Calculated properties

GGA-PBEsol gives Cu2TlSe2 in I4/mmm a lattice parameter a of 3.778 Å, a unit-cell parameter c of 14.13 Å, a volumetric mass density of 8.055 g/cc, an avg. NN distance rNN of 2.615 Å and a minimum atomic pair distance r_min of 2.435 Å. In experiments on it, a = 3.857, c = 14.041 Å (300 K, powder X-ray diffraction).

r²SCAN predicts that Mg substituting for Cd in wurtzite CdS in P63mc (1 in 18) has a ΔE_sub of -1.68 eV.

GGA-PBE gives an As-for-Si substitution (8-fold site) in BaIn4Si3 in P4/mmm, #123 (8.33% As substitution) a DOS near EF (about ±0.4 eV) of 0.472 states/eV per atom.

r²SCAN predicts that a neutral Sn vacancy in Ti2ZnSn in Pmmm (32-atom cell, from the pure elements) (remark: doubtful: it includes the strain energy of another functional's geometry) has an energy of formation of 1.98 eV.